Compound & Symmetry & System & Theory & Result & expt. \\
\hline
orthorhombic InS & Pnnm & (141) surface plane & r2SCAN+rVV10 & surface energy 0.84 J/m^2 & - \\
benitoite-type BaSi4O9 & - & - & HSE06 & average volume per atom 12.3 A^3/atom & - \\
CaMg3SiN4 & I41/a & - & r2SCANh & theoretical direct band gap 3.99 eV; crystallographic density D_x 3.03 g cm⁻³; energy above the lowest-energy combination of other phases -32 meV/atom & - \\
Sc2BiP & R-3m & - & r²SCAN & enthalpy of formation -1.23 eV per atom & - \\
Ag2HgSiTe4 & I-4 & - & r2SCAN+rVV10 & crystallographic density D_x 6.39 g cm⁻³; cohesive energy (E_coh) 2.84 eV per atom & - \\
Sr2GeO4 & P21/c & - & r2SCAN+rVV10 & modulus of rigidity (G) 45 GPa; Young's modulus E 116 GPa & - \\
ordered CdSe0.5S0.5 & P3m1 & (11-20) surface plane & r2SCAN+rVV10 & ionization energy 6.11 eV & - \\
Mn & Im-3m & - & r²SCAN & max. atomic moment 3.83 Bohr magnetons; μ_0M_s 0.00 T; Fermi-level spin polarization magnitude 0.00 %; energetic preference for ferromagnetism over the lowest-lying alternative ordering -259 meV per magnetic atom & Mn (I-43m): ordered moment 0.2 μB (for Mn) \\